compound & symmetry & system & lab value & functional & remark & volume [Å³/atom] \\
\hline
Ga$_2$FeNiSm & No. 119 & - & - & DFT (PBEsol) & not the ground state & 16.5 \\
TiZrSn$_2$O$_6$ & No. 99 & under 8 GPa & - & DFT (PBEsol) & - & 12.6 \\
H$_{12}$CuSnN$_2$O$_6$ & No. 2 & biaxially strained by -1.5% in the (100) plane & unstrained H12CuSnN2O6 (P-1): volume 7.88 Å³/atom (diffraction) & rev-vdW-DF2 & - & 7.6 \\
SnSi3C4 & P-43m & +1.6% uniaxial strain along [111] & - & DFT-LDA & - & 11.5 \\
ZrHf$_3$O$_8$ & No. 115 & - & - & DFT (r2SCAN) & - & 11.0 \\
NbTlC$_2$ & No. 186 & - & - & DFT (PBE) & - & 16.5 \\
WTaAs$_2$Cl$_2$ & No. 187 & under 2 GPa & - & r2SCAN+D3(BJ) & - & 18.3 \\
Mn$_2$SeTe & No. 187 & biaxially strained by -0.5% in the (11$\bar{2}$0) plane & - & DFT (PBE) & - & 21.0 \\
corundum-type V$_2$O$_3$ & No. 167 & treated as non-magnetic & V2O3 (R-3c): volume 9.86 Å³/atom (diffraction) & PBE+U & - & 9.9 \\
CdAu$_2$Y & No. 225 & - & - & DFT (r2SCAN) & - & 20.8 \\
BiHfBaNaO$_6$ & No. 216 & - & - & SevenNet-0 (machine-learned potential) & - & 14.8 \\
KLiH₂S₂ & P-4m2, no. 115 & external pressure of 4 GPa & - & PET-OMAD-S (machine-learned potential) & - & 15.9 \\